Compound	Symmetry	System	Functional	Remark	Calculated band gap [eV]	experimental value
PdNiGe	P4/nmm	+1% uniaxial strain along [001]	DFT (r2SCAN)	-	0.00	-
Pt₂LaSi₂	I4/mmm, No. 139	-	DFT (r2SCAN)	-	0.00	Pt2LaSi2 (P4/nmm): band gap = 0 eV (a metal, no gap)
CaPb₃Te₄	Cmmm, No. 65	-	GW (G0W0 from r²SCAN)	-	1.33	-
InCuSiS₄	I4̄, No. 82	-	hybrid DFT (HSE06)	-	2.76	-
Zn₄KP₂As	P4/mmm, No. 123	-	r²SCAN+rVV10	-	0.56	-
tetragonal TiPbO₃	P4mm, No. 99	-	hybrid DFT (HSE06)	-	3.06	-
Ta2Nb2Co4SiGe3	I-42m	-	hybrid DFT (HSE06)	-	1.73	-
ZnAgCuGeS₄	I4̄, No. 82	-	DD-RSH-CAM	-	2.06	-
TaMoPd2	Cmmm	-	r²SCAN+SOC	-	0.00	-
AlZnAsSe	R3m, No. 160	-0.5% (0001) biaxial strain	GW (G0W0 from r²SCAN)	-	2.71	-
Fr₂AsCl₅	I4mm, No. 107	-0.75% (001) biaxial strain	hybrid DFT (HSE06)	-	4.14	-
Ga₃ZnSc₃Ge₂	P6̄2m, No. 189	-	rSCAN	-	0.00	-
Mg₇Se₃Te₄	R3m, No. 160	-	hybrid DFT (HSE06)	-	2.60	-
Zn₃K₆O	C2/m, No. 12	-	hybrid DFT (HSE06)	-	0.00	-
PbNaCsF₆	P312, No. 149	-	SCAN+rVV10	-	4.39	-
NbZn	P21/m	on the lattice of MoZn	hybrid DFT (HSE06)	-	0.00	-
Au₃AgNb	Cm, No. 8	-	PBEsol+DMFT	-	0.00	-
PdV₂BaO₈	P3̄, No. 147	+2% (112̄0) biaxial strain	DD-RSH-CAM	-	4.44	-
M'-type TaLuO₄	-	(100) biaxial strain, ε_∥ = +2.4%, ε_⊥ = 0	DD-RSH-CAM	-	7.13	-
AlSiS	R3̄m, No. 166	-	PBE0	-	2.17	-
TeAsCl	P6₃mc, No. 186	-	DD-RSH-CAM	-	1.77	-
Sr2Fe2OS2Cl2	I4/mmm	-	hybrid DFT (HSE06)	doubtful	1.83	-
MgSc2SnN4	I-42m	-	N12	-	2.07	-
Ca₃Se₂Te	P3̄m1, No. 164	-	DFT (r2SCAN)	-	1.94	-